Simulation summary

According to GGA-PBEsol, SnGeO$_{4}$ (Cmmm) (+5.4% shear deformation between [001] and [010]) has an elastic strain energy of 7.568 meV atom⁻¹ and a shearing stress (τ) of 4.152 GPa.

At the PET-OMat-S (machine-learned potential) level, AuCu2I3 (P3m1) (+1.2% uniaxial strain along [11-20]) shows a volume of 30.1 Å³/atom.

According to BLYP, Pt$_{3}$Cu (P$\bar{6}$m2) (remark: doubtful: it includes the strain energy of another functional's geometry) has an E$_{f}$ of 0.04 eV atom⁻¹.

According to HSE, In$_{2}$Os$_{2}$O$_{7}$ (Fd$\bar{3}$m) has a total magnetic moment per atom of 0.36 Bohr magnetons per atom.

According to rev-vdW-DF2, copper(I) gallium oxide (Cmc2$_{1}$) (under uniaxial strain of +1.6% in the [001] direction) has a volume of 11.8 Å³/atom. Experimentally, unstrained CuGaO2 (R-3m) has a volume of 11.32 Å³/atom (diffraction).

At the GGA-PBEsol level, Al$_{4}$PSbAs$_{2}$ (I$\bar{4}$) (remark: doubtful) shows an electron effective mass of 0.28 mₑ.

At the rev-vdW-DF2 level, Ga2SeS (P-3m1) (P-3m1 order with 0% unlike pairs) (remark: doubtful: it includes the strain energy of another functional's geometry) shows an energy relative to the ordered P$\bar{6}$m2 structure of -0.121 meV atom⁻¹.

At the HSE06@PBE level, beta-caesium chloride shows a calculated lowest direct band-gap energy E$_{dir}$ of 6.367 eV. When CsCl (Pm-3m) is measured, the band gap is 8.3 eV.